{"compound": "Ti5FePd14", "space_group": "P4/m", "method": "DFT-r2SCAN", "bulk modulus B [GPa]": 188}
{"compound": "MgCuSiO₄", "space_group": "P4₂/m, #84", "method": "r2SCAN+U", "volume per atom [Å^3/atom]": 12.3}
{"compound": "Zn₂Sc (101̄2)", "space_group": "P6₃/mmc, #194", "method": "DFT-r2SCAN", "surface energy [J/m2]": 1.48}
{"compound": "VSbO₄Se", "space_group": "P2₁, #4", "method": "r2SCAN+U+rVV10", "volume per atom [Å^3/atom]": 14.0}
{"compound": "AgRb₃O", "space_group": "P6₃/mmc, #194", "method": "DFT-r2SCAN", "volumetric mass density [g/cm3]": 3.45, "E_hull (compound itself excluded from the hull) [meV atom⁻¹]": 56, "cohesive energy [eV per atom]": 2.19}
{"compound": "IrBi₂Se₅", "space_group": "P1̄, #2", "method": "HSE06+D3", "calculated band-gap energy [eV]": 0.83}
{"compound": "CoNi3", "space_group": "Pmma", "method": "DFT-r2SCAN", "volumetric mass density [g/cm3]": 9.23, "E_hull (compound itself excluded from the hull) [meV atom⁻¹]": 29, "cohesive energy [eV per atom]": 4.66, "density of states at the Fermi level [per eV per atom]": 1.12}
{"compound": "Hf3Ta3Bi2", "space_group": "R32", "system": "(10-10) surface", "method": "DFT-r2SCAN", "surface energy [J/m2]": 1.37}
{"compound": "NbNF2", "space_group": "P-3m1", "method": "r2SCAN+rVV10", "heat of formation [eV per atom]": -2.26}
{"compound": "TiHfYLa₂LiO₉ (11̄3)", "space_group": "P1̄, #2", "method": "DFT-r2SCAN", "IP [eV]": 5.95}
{"compound": "Ti₂BiO₅", "space_group": "C2/m, #12", "method": "r2SCAN+U+rVV10", "volume per atom [Å^3/atom]": 13.9}
{"compound": "half-Heusler TiRhSb", "space_group": "F-43m", "method": "DFT-r2SCAN", "shear modulus [GPa]": 62, "elastic modulus [GPa]": 164}
{"compound": "In5SnBi3", "space_group": "P-43m", "system": "(100) surface", "method": "r2SCAN+rVV10", "E_vac − EF [eV]": 4.26}
{"compound": "Ag₅Ti₃Sr", "space_group": "P2₁/m, #11", "method": "DFT-r2SCAN", "heat of formation [eV per atom]": 0.01}
{"compound": "MgSrH₄", "space_group": "Cmc2₁, #36", "method": "DFT-r2SCAN", "H₂ removal energy averaged over the entire H₂ content [eV per molecule]": 1.38, "relative mass loss Δm/m0 on full H₂ removal [%]": 3.48}
{"compound": "Sc3CrC2N2", "space_group": "P63/mmc", "method": "DFT-r2SCAN", "shear modulus [GPa]": 147, "elastic modulus [GPa]": 355}
{"compound": "manganese(II) fluoride", "space_group": "Fd3̄m, #227", "method": "r2SCAN+U", "maximum local moment m_max [μ_B]": 4.08, "magnetization [T]": 0.00, "energy change from FM to the most stable non-FM ordering [meV per magnetic atom]": -29.6, "experiment": "MnF2 (rutile, P42/mnm): ordered moment = 5 μB (for Mn)"}
{"compound": "Al₃Zr₅C₂", "space_group": "Pmmn, #59", "method": "DFT-r2SCAN", "heat of formation [eV per atom]": -0.70}
{"compound": "Al₄Mo₃B₂", "space_group": "P1̄, #2", "method": "DFT-r2SCAN", "heat of formation [eV per atom]": -0.35}
{"compound": "manganese titanate-II", "method": "DFT-r2SCAN", "shear modulus [GPa]": 73, "elastic modulus [GPa]": 191}
{"compound": "Mo₄YN₅", "space_group": "Pmma, #51", "method": "r2SCAN+rVV10", "calculated band-gap energy [eV]": 0.00}
{"compound": "aluminium phosphate", "space_group": "P4₂/mmc, #131", "method": "DFT-r2SCAN", "volumetric mass density [g/cm3]": 1.93, "E_hull (compound itself excluded from the hull) [meV atom⁻¹]": 318, "cohesive energy [eV per atom]": 5.60, "experiment": "AlPO4 (phase not stated): density = 2.57 g/cm³ (single crystal)"}
{"compound": "Cu4PdO5", "space_group": "P42/m", "method": "r2SCAN, quasi-harmonic to first order", "αc (300 K, r²SCAN) [ppm/°C]": 3.6}
{"compound": "chromium ditelluride", "space_group": "Pa3̄, #205", "method": "DFT-r2SCAN", "bulk modulus B [GPa]": 47}
{"compound": "MoZrAlS₅", "space_group": "R3̄m, #166", "method": "r2SCAN+rVV10", "magnetization M [μB per atom]": 0.01}
{"compound": "KNH2", "space_group": "P21/m", "method": "SCAN", "magnetization M [μB per atom]": 0.00}
{"compound": "Sn₂Ge (211)", "space_group": "C2/m, #12", "method": "DFT-r2SCAN", "E_vac − EF [eV]": 4.63}
{"compound": "Si₅C₂O₁₄", "space_group": "P4̄n2, #118", "method": "PBE0", "volume per atom [Å^3/atom]": 15.0}
{"compound": "Ir₂Ru₃Ca₂B₄", "space_group": "Fmmm, #69", "method": "DFT-r2SCAN", "volumetric mass density [g/cm3]": 8.87, "E_hull (compound itself excluded from the hull) [meV atom⁻¹]": 66, "cohesive energy [eV per atom]": 6.12, "density of states at the Fermi level [per eV per atom]": 0.55}
{"compound": "SnAu₂BaS₄", "space_group": "Pban, #50", "method": "DFT-r2SCAN", "heat of formation [eV per atom]": -0.87}
{"compound": "hexagonal Bi2Ge2Te5", "space_group": "P-3m1", "method": "vdW-DF3-opt2", "heat of formation [eV per atom]": -0.14, "experiment": "formation enthalpy = -210 kJ/mol, or -0.2418 eV/atom (powder, 298 K, EMF of concentration cells)"}
{"compound": "GaPtNi₆", "space_group": "P4/mmm, #123", "system": "double counting: fixed, bands: pbesol, kelvin: 600", "method": "PBEsol+DMFT at 600 K with a fixed double counting, paramagnetic", "Eg (DMFT, paramagnetic) [eV]": 0.0, "DMFT quasiparticle mass enhancement m*/mb": 1.84, "γ_DMFT per f.u. [mJ/(mol K²)]": 71.3, "max. long-lived local moment mz (DMFT, PM phase) [μ_B]": 0.27, "largest single-axis instantaneous local moment from dynamical mean-field theory [μ_B]": 1.05}